Calculated properties

NaBiS2 (space group R-3m), (11-20) surface, 6.0 Å film
functional: HSE06@PBE
calculated band gap: 1.01 eV
observed: NaBiS2 (alloy, Fm-3m): band gap 1.4 eV (nanostructure, optical absorption)

Ga$_3$As$_2$Sb (space group Imm2, #44), (100) surface plane, 4.1 Å thick film
functional: PBE0@PBE
calculated band gap: 2.71 eV

InScYN$_3$ (space group Imm2, #44), (010) surface plane, 7.1 Å thick film
functional: GGA-PBEsol
calculated band gap: 1.14 eV

ε-lutetium(III) sulfide, (0001) surface plane, 9.0 Å thick film
functional: GGA-PBEsol
calculated band gap: 2.32 eV
observed: bulk Lu2S3 (corundum, R-3c): band gap 3.18 eV

ordered GaSe$_{0.5}$S$_{0.5}$ (space group P6$_3$mc, #186), nanosheet, 4L
functional: revPBE+D3(BJ)
calculated band gap: 1.11 eV

MoIr (space group R-3m), (10-10) surface, 5.5 Å film
functional: r²SCAN+rVV10
calculated band gap: 0.00 eV
observed: bulk MoIr (Pmma): band gap 0 eV (a metal, no gap)

Ni$_5$Pd (space group C2/m, #12)
functional: GGA-PBE
calculated band gap: 0.00 eV

marcasite-type ruthenium diantimonide, (010) surface plane, 13.3 Å thick film
functional: HSEsol
remark: doubtful: the step to a band edge, which was taken from another method's bands, may not hold here
calculated band gap: 0.32 eV
observed: bulk RuSb2 (Pnnm): band gap 0.3 eV (powder, 300 K, thermal activation of conductivity)

CrAu3 (space group Pm-3m), (111) surface, 9.3 Å film
functional: GGA-PBEsol
calculated band gap: 0.00 eV

ScAuGe (space group P63mc), (11-20) surface, 4.4 Å film
functional: GGA-PBE
calculated band gap: 0.00 eV

CdTeMoO$_6$ (space group P$\bar{4}$2$_1$m, #113), nanosheet, 2L
functional: HSE06@PBE
calculated band gap: 4.50 eV
observed: bulk CdTeMoO6 (tetragonal, P-421m): band gap 3.59 eV

ordered Zn$_{0.5}$Hg$_{0.5}$Te (space group R3m, #160), (11$\bar{2}$0) surface plane, 6.8 Å thick film
functional: PBE+D3(BJ)
calculated band gap: 1.05 eV

Cu$_4$CoIrMoW (space group Amm2, #38)
functional: DFT-LDA
calculated band gap: 0.00 eV

α-cristobalite silicon dioxide (space group P4$_1$2$_1$2, #92), (001) surface plane, 8.5 Å thick film
functional: HSE06@PBE
calculated band gap: 5.70 eV
observed: bulk SiO2 (phase not stated): band gap 9.0 eV (300 K)

CdSnPBi (space group R3m, #160), (11$\bar{2}$0) surface plane, 8.9 Å thick film
functional: GGA-PBE
calculated band gap: 0.48 eV

ordered Cd$_{0.5}$Hg$_{0.5}$Se (space group P3m1, #156), (11$\bar{2}$0) surface plane, 8.7 Å thick film
functional: GGA-PBEsol
calculated band gap: 1.12 eV

GaAlAsSb (space group Pmm2)
functional: r²SCAN
calculated band gap: 0.49 eV

auric oxide (Au$_2$O$_3$) (space group Fdd2, #43), (010) surface plane, 12.8 Å thick film
functional: HSE06@PBE
remark: doubtful: the step to a band edge, which was taken from another method's bands, may not hold here
calculated band gap: 1.12 eV

SnS2 (space group I-42d)
functional: HSE06@PBE
calculated band gap: 2.90 eV
observed: SnS2 (2H): band gap 2.18 eV

Bi$_3$Sb$_3$Se$_4$Te$_5$, nanosheet
functional: HSE
calculated band gap: 1.06 eV

alpha-tin(II) sulfide
functional: HSE06@PBE
remark: doubtful: the k-points may have missed a band edge, or a crossing of bands
calculated band gap: 1.34 eV
observed: band gap 1.08 eV (orthorhombic, single crystal, 300 K, indirect, optical absorption)

GeZrO$_4$ (space group Cmmm, #65), (010) surface plane, 10.0 Å thick film
functional: r²SCAN+rVV10
calculated band gap: 1.18 eV

orthorhombic palladium monogermanide, (100) surface plane, 8.6 Å thick film
functional: optB88-vdW
calculated band gap: 0.00 eV

Sn$_2$Pb$_3$S$_5$ (space group C2/m, #12)
functional: HSE
calculated band gap: 0.38 eV